Formula; Space group; System; Method; Result; expt.
rhombohedral ZrTa3AlC5; R3m; -2.25% uniaxial deformation along [0001]; WC; DOS within ~0.2 eV of E_F 0.226 states/eV per atom; -
niobium(IV) sulfide (NbS2); -; two-dimensional (2D) nanosheet; DFT (PBE); "mean nearest-neighbour distance 2.482 Å; geometric thickness (center to center of the outermost atoms) 3.080 Å; unit cell dimension a 3.375 Å; b-axis length 5.842 Å; avg. NN distance at the Nb site (8 neighbors) 2.706 Å"; -
tetragonal Ba2TiPbO6; P4mm; -; MACE-MPA-0 (machine-learned potential); "G_VRH 60.25 GPa; Young's modulus (Voigt–Reuss–Hill average) 152.1 GPa; elastic modulus C11 228.9 GPa; elastic modulus C12 78.04 GPa; elastic modulus C13 66.70 GPa; elastic modulus C33 124.8 GPa"; -
monoclinic YScInN3; C2/m; external pressure of 16 GPa; WC; directional harmonic mean hole mass ⟨1/m_h*⟩⁻¹ 0.552 m_e; -
hexagonal titanium (Ti); P6/mmm; -; DFT (PBEsol); "ρλ figure of merit for basal-plane transport 13.15 10⁻¹⁶ Ω m²; ρ_0λ along c 14.57 10⁻¹⁶ Ω m²; structural energy difference ΔE relative to the hcp phase -13.84 meV per atom"; -
monoclinic ordered Hf0.5Zr0.5O2; C2/m; C2/m atomic arrangement with 75% mixed pairs; DFT (PBEsol); energy relative to the C2/m ordering with 25% unlike pairs -0.512 meV per atom; -
ordered In0.5Ga0.5S; -; two-dimensional (2D) nanosheet; GLLB-SC; calculated electronic band gap 3.0 eV; -
R-phase bismuth iron oxide; -; -; DFT (PBEsol); average volume per atom 12 Å³/atom; volume = 12.48 Å³/atom (diffraction)